First-principles data

Q: What does HSE06 give for monoclinic Au2CdSnS3Se (Cm) (at the lattice parameters of Ag2CdSnS3Se) (remark: doubtful: two programs disagree under PBEsol)?
A: The ⟨dNN⟩ is 2.406 angstrom and the average Au-site bond length (4 nearest neighbors) is 2.699 angstrom.

Task: estimate the PET-MAD-S 1.6+D3(BJ) (machine-learned potential) result for monoclinic Ba2TiSnO6 (C2/m) (at the lattice parameters of Ba2PbSnO6) (remark: without LO-TO splitting).
Answer: highest phonon wavenumber at q = 0 (without LO–TO splitting) 635 1/cm

Task: estimate the r2SCAN result for Lu2ZrRh (P4/mmm).
Answer: ΔEf -0.45 eV atom⁻¹

Q: What does HSE06 give for WFe4 (I4/mmm)?
A: The calculated band gap Eg is 0.00 eV.

Q: What does r2SCAN give for trigonal NiAuPb2 (P-3m1) ((10-10) in-plane biaxial strain of -3.6%) (remark: without LO-TO splitting)?
A: The highest phonon wavenumber at q = 0 (without LO–TO splitting) is 234 1/cm.

Task: estimate the HSE12 result for InGa2SbAs2 (Imm2).
Answer: effective mass of electrons 0.05 m_0

Task: estimate the PET-MAD-S 1.6 (machine-learned potential) result for SiC (Imm2) (at 4 GPa) (remark: without LO-TO splitting).
Answer: highest phonon wavenumber at q = 0 (without LO–TO splitting) 909 1/cm
Experiment gives SiC (3C (zinc blende), F-43m) at ambient pressure a highest zone-centre phonon of 797.5 cm⁻¹ (292 K, FTIR reflectance).

Q: What does r2SCAN give for tetragonal YAuIn5 (P4/mmm)?
A: The ab-plane electron-phonon resistivity at 300 K is 19.47 uOhm cm, the phonon-induced electrical resistivity in the c direction at 300 K is 29.73 uOhm cm, the total EPC strength λ is 0.602 and the electronic mean free path ℓ at 300 K is 7.050 nm.

Task: estimate the r2SCAN result for rhombohedral NiSiO3 (R-3) (uniaxial [0001] strain of -0.75%).
Answer: maximum local spin moment 1.679 Bohr magnetons, E_strained − E_unstrained 0.522 meV atom⁻¹ and uniaxial stress σ (positive in tension) -2.570 GPa

Q: What does B1WC give for triclinic InPS2Se2 (P1)?
A: The calculated Eg^dir is 3.143 eV.

Task: estimate the TM result for cubic W3P (Pm-3n).
Answer: ΔEf 0.18 eV atom⁻¹

Q: What does MEAM (force field) give for B19 TiPt (Pmma)?
A: The volume per atom is 15.8 Å³ per atom.
In experiments on TiPt (Pm-3m), the volume is 16.26 Å³/atom (diffraction).

Task: estimate the r2SCAN result for LiBC4P4 (P-43m).
Answer: ΔEf 0.77 eV atom⁻¹

Q: What does rev-vdW-DF2 give for orthorhombic SnS (Cmc2_1)?
A: The calculated band gap Eg is 0.63 eV.
Measurements on SnS (orthorhombic, Pnma) find a band gap of 1.07 eV (ceramic).

Task: estimate the WC result for cubic SrCu4In (F-43m) (at the lattice parameters of CaCu4In).
Answer: near-Fermi-level density of states (DOS, window half-width ≈ 0.2 eV) 0.440 states/eV per atom

Q: What does LDA give for Ta2Mn3Be (R-3m) (remark: doubtful: it includes the strain energy of another functional's geometry)?
A: The ΔEf is -0.26 eV atom⁻¹.